DFT results

r2SCANh run on LiZnAsO4 in I-4 finished: calculated band gap E_g = 4.75 eV
HSEsol run on YScAg in I4mm, #107 finished: calculated band gap E_g = 0.00 eV
HSE06 run on Ga4TeS3Se2 in Cm finished: calculated band gap E_g = 2.73 eV
DSH run on Sr₂WO₅ in C2/c, #15, biaxially strained by +2.4% in the (001) plane finished: calculated band gap E_g = 4.97 eV; vs observed: unstrained Sr2WO5 (Pna21): band gap 4.0 eV (powder, UV-vis diffuse reflectance)
HSE06 run on alpha-PbO2-type SnO2 in Pbcn, +1.6% biaxial strain in the (001) plane finished: calculated band gap E_g = 2.93 eV; vs observed: SnO2 (Pbcn): band gap 3.74 eV (film, optical transmission)
DD-PBE0 run on In2Al3As3Sb2 in Imm2 finished: calculated band gap E_g = 0.81 eV
MS-PBEl run on HfMoTiN3 in P-3m1 finished: calculated band gap E_g = 0.00 eV
evGW@r2SCAN run on double perovskite Ba₂YSbO₆ in Fm-3m, #225 finished: calculated band gap E_g = 6.79 eV
HSE12 run on Na₄CaSb₂ in R-3m, #166 finished: calculated band gap E_g = 1.52 eV
HSE06 run on SnTi₂CGe₂ in I-4m2, #119 (remark: doubtful: it relaxed to a cell whose proportions differ from the given one's by over 8%) finished: calculated band gap E_g = 0.00 eV
AM05 run on InGaAl₂O₆ in R-3, #148, uniaxially strained by +1% along [0001] finished: calculated band gap E_g = 3.20 eV
rVV10 run on As₄Te₄SeS in P2/m, #10 finished: calculated band gap E_g = 0.36 eV
HSE06 run on MgCd₂Hg₂Te₅ in R3m, #160, biaxially strained by -1% in the (0001) plane finished: calculated band gap E_g = 0.88 eV
HISS run on GaAlBiSb in Cc, #9, +1.5% [001]/[010] shear strain finished: calculated band gap E_g = 0.86 eV
LDA run on Ca₃CdF₈ in Pm-3m, #221 finished: calculated band gap E_g = 5.11 eV
r²SCAN run on hexagonal perovskite Ba₅Ta₄O₁₅ finished: calculated band gap E_g = 3.62 eV; vs observed: band gap 3.98 eV (powder, UV-vis diffuse reflectance)